DFT results

We ran AM05 on B2 LaZn and found that its cell volume per atom is 25.1 A^3/atom. As measured, it has a volume of 26.37 Å³/atom (diffraction).
We ran MEAM (force field) on tetragonal Mn<sub>3</sub>Fe<sub>3</sub>Ni<sub>2</sub> in P4mm, no. 99 (remark: without LO-TO splitting) and found that its ω<sub>max</sub>(Γ) is 246 1/cm.
When BaSrHf2O6 in P4/mmm (+1.6% biaxial strain in the (110) plane, other dimensions held) is calculated with DFT-PBEsol, the E<sub>strain</sub> is 7.835 meV/atom and the mean in-plane stress σ<sub>∥</sub> (positive = tensile) is 6.317 GPa.
When NaAg3I4 in P-43m is calculated with DFT-PBE, the electron band mass is 0.22 m₀.
We ran DFT (LDA) on rutile TiO2 in P42/mnm (+1% biaxial strain in the (001) plane) and found that its lowest ω<sub>opt</sub>(Γ) (< 0 if imaginary) is 89.76 1/cm.
We ran CHGNet 0.3.0 (machine-learned potential) on LiTiO2 in P4/mmm and found that its elastic stiffness constant C<sub>44</sub> is 69.94 GPa, its Voigt-Reuss-Hill Poisson ratio ν<sub>VRH</sub> is 0.338, its longitudinal acoustic velocity (polycrystalline average) is 7.378 km s⁻¹, its v<sub>t</sub> (polycrystal) is 3.647 km s⁻¹ and its Debye temperature derived from elastic moduli is 589.9 K.
When rhombohedral VWCN in R3m, no. 160 (-2% uniaxial deformation along [0001]) is calculated with DFT (r2SCAN), the DOS near E<sub>F</sub> (about ±0.2 eV) is 0.440 states/eV per atom, the avg. Fermi velocity v<sub>F</sub> is 4.497 10⁵ m/s, the E<sub>strain</sub> is 4.752 meV/atom and the axial stress under uniaxial loading (tensile positive) is -7.618 GPa.
When orthorhombic BaY<sub>2</sub>MnO<sub>5</sub> in Immm, no. 71 (-0.8% uniaxial deformation along [100]) is calculated with PET-OMat-S (machine-learned potential), the E<sub>strain</sub> is 0.574 meV/atom and the axial stress under uniaxial loading (tensile positive) is -1.503 GPa.
When hcp magnesium metal in P6<sub>3</sub>/mmc, no. 194 (pressurized to 1 GPa) is calculated with MEAM (force field), the cell volume per atom is 22.6 A^3/atom. When Mg (P63/mmc) at ambient pressure is measured, the volume is 23.24 Å³/atom (diffraction).
We ran PET-MAD-S 1.6 (machine-learned potential) on hexagonal HfMn<sub>2</sub> in P6<sub>3</sub>/mmc, no. 194 (ε<sub>biax</sub> = -2% in the (11-20) plane) and found that its cell volume per atom is 13.6 A^3/atom. Experiment gives unstrained HfMn2 (P63/mmc) a volume of 14.79 Å³/atom (diffraction).
When hexagonal bismuth tribromide (BiBr<sub>3</sub>) in P6<sub>3</sub>22, no. 182 is calculated with DFT (LDA) (remark: doubtful), the electron band mass is 0.36 m₀.
We ran MACE-MPA-0 (machine-learned potential) on monoclinic CdZnW<sub>2</sub>O<sub>8</sub> in P2, no. 3 (ε<sub>biax</sub> = -3% in the (001) plane) and found that its cell volume per atom is 12.1 A^3/atom.
When monoclinic Hf<sub>4</sub>AgZnAl<sub>6</sub> in C2/m, no. 12 ([010]–[100] shear strain: +1.5%) is calculated with rev-vdW-DF2, the DOS near E<sub>F</sub> (about ±0.4 eV) is 0.543 states/eV per atom, the E<sub>strain</sub> is 0.995 meV/atom and the τ<sub>shear</sub> is 1.232 GPa.
When KNaZn2F6 in Fm-3m (-1.5% uniaxial strain along [001]) is calculated with DFT-PBE (remark: doubtful), the hole effective mass (harmonic mean over directions) is 1.122 m₀.
When orthorhombic Ge<sub>3</sub>Si in Pmn2<sub>1</sub>, no. 31 (+1.5% uniaxial deformation along [001]) is calculated with DFT-PBEsol, the lattice constant a is 3.946 Å, the b lattice parameter is 6.515 Å, the unit cell dimension c is 6.957 Å, the density is 4.568 g/cm3, the avg. NN distance r<sub>NN</sub> is 2.416 Å and the d<sub>min</sub>(Ge–first shell) is 2.415 Å.
When Ni2InSb in P4/mmm is calculated with PET-OMat-S (machine-learned potential), the lowest ω<sub>opt</sub>(Γ) (< 0 if imaginary) is -41.47 1/cm.
We ran PBE0@PBE on a two-dimensional crystal of Al<sub>2</sub>TeSe (isotropic in-plane strain of +2%) and found that its calculated E<sub>gap</sub> is 3.08 eV.
When tetragonal Sn<sub>3</sub>MgO<sub>4</sub> in P4mm, no. 99 is calculated with vdW-DF-cx, the formation enthalpy is -1.70 eV/atom.
We ran DFT-PBE on monoclinic HfGeSi<sub>4</sub>N<sub>8</sub> in Pm, no. 6 (+2.4% (001) biaxial strain, out-of-plane dimension fixed) and found that its electron band mass is 0.88 m₀.
We ran WC on cubic NbNiSi in F-43m, no. 216 and found that its formation enthalpy is -0.43 eV/atom.
When monoclinic aluminium tantalate (AlTaO<sub>4</sub>) in C2/m, no. 12 (+3% uniaxial deformation along [010]) is calculated with HSE06@PBE, the calculated lowest direct band-gap energy E<sub>dir</sub> is 6.114 eV.
We ran DFT-PBEsol on orthorhombic SnGeSi<sub>4</sub> in Imm2, no. 44 (ε<sub>biax</sub> = +1% in the (001) plane) and found that its E<sub>strain</sub> is 1.820 meV/atom and its mean in-plane stress σ<sub>∥</sub> (positive = tensile) is 1.313 GPa.
When rhombohedral Sm<sub>2</sub>YCdZn<sub>4</sub> in R-3m, no. 166 (uniaxial [0001] strain of -3%, laterally clamped) is calculated with DFT (LDA), the DOS near E<sub>F</sub> (about ±0.2 eV) is 2.357 states/eV per atom, the spin polarization around the Fermi energy is 76.86 %, the maximum spin magnetic moment on a single atom is 5.442 Bohr magnetons, the E<sub>strain</sub> is 7.437 meV/atom and the axial stress under uniaxial loading (tensile positive) is -4.176 GPa.
When Ta3Ge2Si4 in C2 (+2% uniaxial strain along [100], other dimensions held) is calculated with DFT-PBE, the DOS near E<sub>F</sub> (about ±0.2 eV) is 0.374 states/eV per atom, the E<sub>strain</sub> is 5.809 meV/atom and the axial stress under uniaxial loading (tensile positive) is 6.083 GPa.
We ran PBE+D3(BJ) on hexagonal W<sub>3</sub>MoS<sub>8</sub> in P-6m2, no. 187 (uniaxial [0001] strain of +2.4%, laterally clamped) and found that its calculated E<sub>gap</sub> is 0.95 eV. Experimentally, Mo0.25W0.75S2 (alloy, P63/mmc) has a band gap of 2.27 eV (1 layer, 300 K, scanning tunnelling spectroscopy).
We ran PET-MAD-S 1.6+D3(BJ) (machine-learned potential) on Hg4Zn4S3Te5 in P3m1 (+1.2% uniaxial strain along [1-100]) and found that its E<sub>strain</sub> is 0.594 meV/atom and its axial stress under uniaxial loading (tensile positive) is 0.548 GPa.
We ran DFT-PBE on orthorhombic NaPdNi<sub>2</sub>Sb<sub>2</sub> in Cmmm, no. 65 and found that its lattice constant a is 5.508 Å, its b lattice parameter is 10.30 Å and its unit cell dimension c is 4.053 Å.
When BaCdF4 in R-3m is calculated with PET-MAD-S 1.6 (machine-learned potential), the formation enthalpy is -3.30 eV/atom.
When a two-dimensional crystal of InGaS<sub>2</sub> (uniaxially strained by -0.5% along a shortest lattice vector) is calculated with DFT-PBEsol, the CBM depth below vacuum is 4.38 eV.
When trigonal Sr<sub>2</sub>H<sub>3</sub>I in P-3m1, no. 164 (+1% uniaxial deformation along [1-100]) is calculated with DFT-PBE, the cell volume per atom is 20.2 A^3/atom.
When rhombohedral MgCdSSe in R3m, no. 160 (+2.4% uniaxial deformation along [0001]) is calculated with PET-OMat-S (machine-learned potential), the cell volume per atom is 26.8 A^3/atom.
When GeSi2 in P3m1 (-3% uniaxial strain along [0001], other dimensions held) is calculated with GFN1-xTB (tight binding), the lowest ω<sub>opt</sub>(Γ) (< 0 if imaginary) is 58.18 1/cm.